When unstrained RuAl (Pm-3m) is measured, the volume is 13.39 Å³/atom (diffraction).
Task: estimate the GGA-PBEsol result for B2 RuAl [Pm-3m] (-1.6% uniaxial strain along [001]).
Answer: volume 13.1 Å³ per atom